DFT results

formula; symmetry; case; experiment; theory; remark; result
zircon-type lanthanum vanadate; -; potassium incorporated on the lanthanum sublattice, 1/6 substitution; undoped LaVO4 (monoclinic monazite, P21/c): band gap = 3.4 eV (powder, 300 K, diffuse reflectance); HSE06 hybrid DFT; -; "theoretical maximum gap around the Fermi energy 3.274 eV; theoretical energy separation between the highest filled and lowest empty states 1.086 eV"
Al₄CoRhRu₂; R3m; (112̄0)-oriented surface, 4.2 Å thick film; -; SevenNet-0 (machine-learned potential); -; γ_surf 2.1 J m-2
BiTe₂; C2/m; neutral bismuth-on-tellurium antisite (site 4 of 4), 36-atom cell, Te-rich growth conditions; -; HSE06+D3(BJ); doubtful: it includes the strain energy of another functional's geometry; formation enthalpy 1.2 eV
Cd3ZnSn2O8; Pm; neutral Sn vacancy (site 1 of 2), 28-atom cell; -; DFT (PBEsol); doubtful; theoretical maximum gap around the Fermi energy 0.350 eV
ZrSSe; P2/m; neutral S vacancy, 24-atom cell; -; DSH; doubtful; "net spin magnetization integrated over the cell 0.500 Bohr magnetons; maximum spin magnetic moment on a single atom 0.101 Bohr magnetons"
Co₂Ge (dicobalt germanide); Pnma; -; -; SOGGA; -; "density of states within about 0.4 eV of the Fermi energy 1.096 states/eV per atom; spin polarization near E_F -25.34 %; maximum spin magnetic moment on a single atom 0.699 Bohr magnetons"
AlBN₂; R3m; (112̄0)-oriented surface, 8.5 Å thick film; -; DFT (PBEsol); -; ionization potential (IP) 5.1 eV
Hf3ZrO8; P-42m; neutral Hf interstitial, 24-atom cell, from the pure elements; -; SCAN+rVV10; doubtful: it includes the strain energy of another functional's geometry; formation enthalpy 4.5 eV
MoWSe₂Te₂; C2/m; ultrathin sheet, 2-layer slab; -; r2SCAN+D3(BJ); -; ionization potential (IP) 4.3 eV
Cu2Sb-type manganese aluminum germanide; P4/nmm; -; ordered moment = 1.4 μB (powder, for Mn, neutron diffraction); HISS; -; "density of states within about 0.4 eV of the Fermi energy 0.257 states/eV per atom; spin polarization near E_F -6.32 %; maximum spin magnetic moment on a single atom 4.030 Bohr magnetons"
CoRu₅; R32; neutral ruthenium monovacancy (next to 2 Co and 10 Ru), 24-atom cell, Ru-rich growth conditions; -; DFT-LDA; doubtful: it includes the strain energy of another functional's geometry; formation enthalpy 2.9 eV
MoWNb; C2/m; (001)-oriented surface, 9.0 Å thick film; -; r2SCAN meta-GGA; -; density of states within about 0.2 eV of the Fermi energy 0.738 states/eV per atom
CuCoS2; R-3m; -; -; HSE06 hybrid DFT; -; theoretical band-gap energy 1.3 eV
Pd₉VTa₂; P4/mmm; neutral palladium monovacancy (site 3 of 4), supercell of 24 atoms; -; DFT (PBEsol); not the ground state; "average nearest-neighbor outward relaxation at the defect site -0.039 Å; maximum atomic displacement in the host lattice 0.067 Å"
InK₄Br₅; I4/m; -; -; LDA (VWN); -; theoretical band-gap energy 2.9 eV
SnZn₈Au₆; R3̄; gallium incorporated on the zinc sublattice (6-fold site), 1/16 substitution; -; DFT-LDA; doubtful: it includes the strain energy of another functional's geometry; energy of substitution 0.0 eV
In7P2As4Sb; P1; neutral As-on-P antisite (site 2 of 2), 42-atom cell; -; M06-SX; -; theoretical energy separation between the highest filled and lowest empty states 0.000 eV
MnMg₂Se₃; Imm2; -; -; r2SCAN meta-GGA; not the ground state; enthalpy of formation -1.3 eV/atom
zinc-blende aluminum arsenide; F4̄3m; niobium incorporated on the aluminum sublattice, 1/27 substitution; -; PBEsol+SOC; -; "net spin magnetization integrated over the cell 1.993 Bohr magnetons; maximum spin magnetic moment on a single atom 1.246 Bohr magnetons; largest absolute orbital contribution to an atom's magnetic moment 0.066 Bohr magnetons"
BiNiLa; P6₃/mmc; antimony incorporated on the bismuth sublattice, 1/12 substitution; -; HSE06 hybrid DFT; -; density of states within about 0.4 eV of the Fermi energy 0.333 states/eV per atom
Sc4Cr2MnReC2Si4; P1; -; -; SevenNet-l3i5 (machine-learned potential); -; "maximum phonon frequency at Γ (simulation cell) 900.5 1/cm; enthalpy of mixing ΔH_mix from the Cm end members Sc₂CrMnCSi₂ and Sc₂CrReCSi₂ 3.648 meV atom⁻¹"
NbCs₂OCl₅; I4mm; bromine incorporated on the chlorine sublattice (site 1 of 2), 1/20 substitution; -; r2SCAN+rVV10; -; "theoretical maximum gap around the Fermi energy 2.114 eV; theoretical energy separation between the highest filled and lowest empty states 2.114 eV"
TiCu2Al; Fm-3m; Cr substituting for Cu, 1 in 16; -; SOGGA; -; energy of substitution 0.7 eV
Zr5Al2Sb; Fmmm; Sn substituting for Sb, 1 in 4; -; optPBE-vdW; -; density of states within about 0.4 eV of the Fermi energy 1.173 states/eV per atom